First-principles data

| compound | symmetry | system | experiment | method | remark | result |
|---|---|---|---|---|---|---|
| Cs4SeS4 | P-43m | - | - | PET-MAD-S 1.6 (machine-learned potential) | without LO-TO splitting | highest-frequency Γ mode without LO–TO splitting 275 1/cm |
| WN | P63/mmc | - | - | DFT (PBEsol) | - | DOS near E_F (about ±0.2 eV) 0.309 states/eV per atom |
| FeLiS2O8 | C2/m | - | - | PBE+U | - | net spin moment 0.4 μ_B/atom |
| SnGeTe2 | R3m | ε_biax = -2% in the (0001) plane | - | PET-MAD-S 1.6 (machine-learned potential) | - | total energy per atom referenced to zero strain 4.322 meV atom⁻¹; mean biaxial stress (tension positive) -1.114 GPa |
| ZrWN | P3m1 | - | - | SevenNet-0 (machine-learned potential) | - | elastic modulus C44 69.46 GPa; Poisson's ratio (Voigt–Reuss–Hill average) 0.349; polycrystalline longitudinal elastic wave velocity v_l 5.087 km s⁻¹; transverse sound velocity v_t of the polycrystalline aggregate 2.449 km s⁻¹; Debye temperature from elastic wave velocities 339.5 K |
| TaWV2 | Fm-3m | - | - | DFT (PBEsol) | - | average volume per atom 15 Å³/atom |
| AlNiMn | P63/mmc | -1% strain applied along the [1-100] axis | - | PET-OMat-S (machine-learned potential) | - | average volume per atom 12 Å³/atom |
| rutile HfO2 | - | - | - | MS2 | doubtful: it includes the strain energy of another functional's geometry | energy relative to the fluorite phase -15.80 meV atom⁻¹ |
| MnTmB4 | Pbam | - | - | DFT (PBE) | - | enthalpy of formation -0.7 eV atom⁻¹ |
| Be3HgS3Se | P3m1 | - | - | MACE-MPA-0 (machine-learned potential) | - | wavenumber of the lowest-lying optical phonon at the Brillouin zone centre (negative if imaginary) 43.66 1/cm |
| Fe3Mn | C2/m | - | - | MEAM (force field) | - | bulk elastic modulus 159 GPa |
| W3Ta | P2/m | on the lattice of W3Mo | - | DFT (PBE) | - | DOS near E_F (about ±0.2 eV) 0.346 states/eV per atom; mean Fermi velocity ⟨v_F⟩ 7.774 10⁵ m/s |
| GaCuSe2 | Cm | - | GaCuSe2 (I-42d): volume 21.76 Å³/atom (293 K, diffraction) | PET-OMAD-S (machine-learned potential) | - | average volume per atom 22 Å³/atom |
| Al3NiRu2 | Pmmm | +0.75% strain applied along the [100] axis | - | DFT (PBE) | - | average volume per atom 13 Å³/atom |
| TiZr3Si4 | Pm | -3% strain applied along the [010] axis | - | DFT (LDA) | - | theoretical energy gap 0.0 eV |
| AlTa3C2 MAX phase | - | - | - | PBEsol+SOC | - | DOS near E_F (about ±0.4 eV) 0.212 states/eV per atom |
| SnTiZrSe6 | - | 2D sheet, under an in-plane biaxial strain of -1.2% | - | DFT (r2SCAN) | - | total energy per atom referenced to zero strain 3.141 meV atom⁻¹; average in-plane stress (tensile positive) -1.046 N/m |
| Mg2Cd3Se4Te | Cm | - | - | TPSS | doubtful: it includes the strain energy of another functional's geometry | enthalpy of formation -0.8 eV atom⁻¹ |
| SbNb2AsO10 | Pm | +3.6% biaxial strain in the (001) plane | - | DFT (r2SCAN) | - | distance from As to its farthest first-shell neighbor 2.246 angstrom; relative change in the (001) interplanar spacing -1.524 % |
| PbZnAg4La2 | R-3m | - | - | DFT (r2SCAN) | - | DOS near E_F (about ±0.2 eV) 0.381 states/eV per atom |
| SnSr3O4 | - | 2D sheet | - | DFT (PBE) | - | theoretical energy gap 0.6 eV |
| Hf3ZrC4 | Cmmm | -1.5% uniaxial strain along [100] | - | PET-MAD-S 1.6 (machine-learned potential) | - | total energy per atom referenced to zero strain 3.560 meV atom⁻¹; tension-positive uniaxial stress -6.029 GPa |
| ZrHfN | Cmmm | -2% strain applied along the [010] axis | - | DFT (r2SCAN) | - | DOS near E_F (about ±0.2 eV) 0.408 states/eV per atom; total energy per atom referenced to zero strain 6.200 meV atom⁻¹; tension-positive uniaxial stress -6.455 GPa |
| CuLi3C2O6 | C2/m | external pressure of 12 GPa | - | DFT (r2SCAN) | - | theoretical energy gap 1.7 eV |
| BaHCl | P63/mmc | - | - | DFT (PBEsol) | - | enthalpy of formation -1.6 eV atom⁻¹ |
| cubic perovskite SnSrO3 | - | - | SnSrO3 (Pnma): volume 13.07 Å³/atom (diffraction) | PET-OMat-S+D3(BJ) (machine-learned potential) | - | average volume per atom 14 Å³/atom |
| Al2Ga3PAs4 | R3m | +2% strain applied along the [0001] axis | - | DFT (PBE) | - | mean transverse normal strain -0.341 % |
| HfZr4O10 | R-3m | - | - | SevenNet-l3i5 (machine-learned potential) | - | average volume per atom 11 Å³/atom |
| zinc-blende GaSb | F-43m | using the AlSb cell parameters | GaSb (F-43m): highest zone-centre phonon 226 cm⁻¹ (by Raman scattering, on a bulk sample) | DFT (PBE) | without LO-TO splitting | highest-frequency Γ mode without LO–TO splitting 210 1/cm |
| HgSnS2 | R3m | - | - | DFT (LDA) | - | harmonic average of the effective mass of holes over crystal directions 0.753 m_e |
| ScGa5N6 | Cm | - | - | PET-OMat-S (machine-learned potential) | - | bulk elastic modulus 159 GPa |
| cubic ZrBaO3 | Pm-3m | - | volume 14.73 Å³/atom (diffraction) | PET-OMat-S (machine-learned potential) | - | average volume per atom 15 Å³/atom |